{"compound": "TaTiO4", "space_group": "Cmmm", "system": "pressurized to 5 GPa", "method": "PBEsol", "density of states within about 0.2 eV of the Fermi energy [states/eV per atom]": 0.564, "spin polarization around the Fermi energy [%]": 22.74, "largest single-site spin moment (m_max) [μ_B]": 0.235}
{"compound": "Al4P3As", "space_group": "R3m", "system": "-1% uniaxial strain along [1-100]", "method": "SevenNet-l3i5 (machine-learned potential)", "elastic strain energy [meV atom⁻¹]": 0.708, "uniaxial stress σ (positive in tension) [GPa]": -1.060}
{"compound": "MoSTe", "space_group": "R3m", "method": "TASK", "m_h* (harmonic average over directions) [m0]": 0.764}
{"compound": "ZrScPb2", "space_group": "Pmmm", "method": "PET-OMat-S (machine-learned potential)", "θ_D from the mean sound velocity [K]": 133.1}
{"compound": "ordered In0.5Ga0.5Se", "space_group": "I222", "system": "(001) in-plane biaxial strain of -0.75%", "method": "PET-OMAD-S (machine-learned potential)", "atomic volume [Å^3/atom]": 24}
{"compound": "BiGaH6", "space_group": "Fm-3m", "method": "PBEsol", "density [g/cm^3]": 4.257, "mean nearest-neighbour (NN) spacing [Å]": 1.784, "a-axis lattice constant [Å]": 7.630, "average Ga-site bond length (6 nearest neighbors) [Å]": 1.743}
{"compound": "InYBa2Se5", "space_group": "Cmc21", "system": "(001) in-plane biaxial strain of +1%, no out-of-plane cell relaxation", "method": "HSE06@PBE", "theoretical min. direct gap [eV]": 1.973, "experimental value": "unstrained InYBa2Se5 (Cmc21): band gap = 2.31 eV (powder, diffuse reflectance)"}
{"compound": "ZnSiO3", "space_group": "C2/m", "system": "-1.5% uniaxial strain along [010]", "method": "AM05", "average electron effective mass [m0]": 0.34}
{"compound": "AlInAsP", "space_group": "Pmm2", "method": "HSE06", "theoretical energy gap [eV]": 1.8}
{"compound": "CoRuAs", "space_group": "Pnma", "method": "PBE", "formation enthalpy [eV/atom]": 0.0}
{"compound": "WTa", "space_group": "R-3m", "method": "PET-OMat-S (machine-learned potential)", "atomic volume [Å^3/atom]": 18}
{"compound": "Sc4O3S3", "space_group": "P2/m", "system": "pressurized to 8 GPa", "method": "HSE06", "theoretical min. direct gap [eV]": 0.771}
{"compound": "Ni3Ru3Sc2C2", "space_group": "P-4m2", "system": "(001) in-plane biaxial strain of -1%", "method": "MACE-MPA-0 (machine-learned potential)", "atomic volume [Å^3/atom]": 12}
{"compound": "MgLa2CrO6", "space_group": "R-3", "method": "SevenNet-l3i5 (machine-learned potential)", "atomic volume [Å^3/atom]": 12}
{"compound": "Ru2Ni", "space_group": "P-3m1", "method": "SevenNet-0 (machine-learned potential)", "K_0 [GPa]": 290}
{"compound": "zinc-blende CdTe", "space_group": "F-43m", "system": "-3% biaxial strain in the (001) plane", "method": "WC", "theoretical energy gap [eV]": 0.6, "experimental value": "unstrained CdTe (F-43m): band gap = 1.45 eV (bulk)"}